When zirconium platinum silicide (ZrPtSi) (Pnma, orthorhombic) ([001] axis strained uniaxially by +1%) is calculated with r2SCAN+SOC, the average volume per atom is 16.4 A^3/atom. As measured, unstrained ZrPtSi (Pnma) has a volume of 16.17 Å³/atom (295 K, diffraction).

When LiNbRhTl (F-43m) is calculated with BLYP, the B$_{0}$ is 116 GPa.

When AgInSe2 (Imma) is calculated with MS1 (remark: doubtful: it includes the strain energy of another functional's geometry), the formation enthalpy is -0.27 eV/atom. Experiment gives AgInSe2 (I-42d) a formation enthalpy of -241.8 kJ/mol.

When GaBiS4 (Cmmm) is calculated with AM05, the theoretical electronic band gap is 0.00 eV.

When Ca5Bi2O2 (P4/mmm) (+1.2% biaxial strain in the (001) plane) is calculated with DFT-HSE06, the average volume per atom is 24.7 A^3/atom.

When MgFe2B2 (I4/mmm) is calculated with DFT-PBEsol (remark: not the ground state), the net magnetic moment μ is 0.44 μB/atom.

When iridium silver sulfide (IrAgS$_{4}$) (P2/m, monoclinic) is calculated with DFT-HSE06, the theoretical smallest valence-to-conduction band gap at the same k-point is 1.087 eV.

When ScPt2Cd (P4/mmm) is calculated with DFT-PBEsol (remark: doubtful: differences from other cells or methods may come from unequal k-meshes, smearings or other settings), the c$_{44}$ is 64.72 GPa.

We ran PET-OMAD-S (machine-learned potential) on intermetallic Ba$_{3}$Au$_{4}$In$_{2}$ (C2/m, monoclinic) and found that its lowest zone-center optical phonon frequency (negative if imaginary) is 40.97 cm-1.

We ran DFT-PBEsol on Ag3BiSe4 (P-43m) and found that its Hill-averaged Poisson ratio is 0.426, its longitudinal sound speed in the polycrystalline material is 3.201 km s⁻¹, its polycrystalline transverse sound velocity is 1.151 km s⁻¹ and its Debye temperature derived from elastic moduli is 129.2 K.

We ran r2SCAN+rVV10 on Rh2O3(III)-type indium oxide and found that its theoretical smallest valence-to-conduction band gap at the same k-point is 1.664 eV. Experiment gives In2O3 (Ia-3) a band gap of 2.7 eV.

When magnesium metasilicate ilmenite ((11$\bar{2}$0)-plane biaxial strain: -1.5%) is calculated with DFT-PBEsol, the average volume per atom is 8.6 A^3/atom. In experiments on unstrained MgSiO3 (R-3), the volume is 8.75 Å³/atom (diffraction).

We ran TASK on 2H-barium nickelate ((0001)-plane biaxial strain: +1%) and found that its theoretical smallest valence-to-conduction band gap at the same k-point is 1.783 eV.

We ran PET-OMat-S (machine-learned potential) on intermetallic HfFe$_{4}$Pd (F$\bar{4}$3m, cubic) and found that its average volume per atom is 13.5 A^3/atom.

When C$_{7}$H$_{8}$S (P2$_{1}$, monoclinic) (+3.6% (010) biaxial strain, out-of-plane dimension fixed) is calculated with HSE06+D3(BJ), the effective mass of electrons is 1.34 mₑ.

When InGaP2 (P3m1) (-4.5% biaxial strain in the (0001) plane) is calculated with DFT-r2SCAN, the lattice strain perpendicular to the (0001) planes is 2.095 %.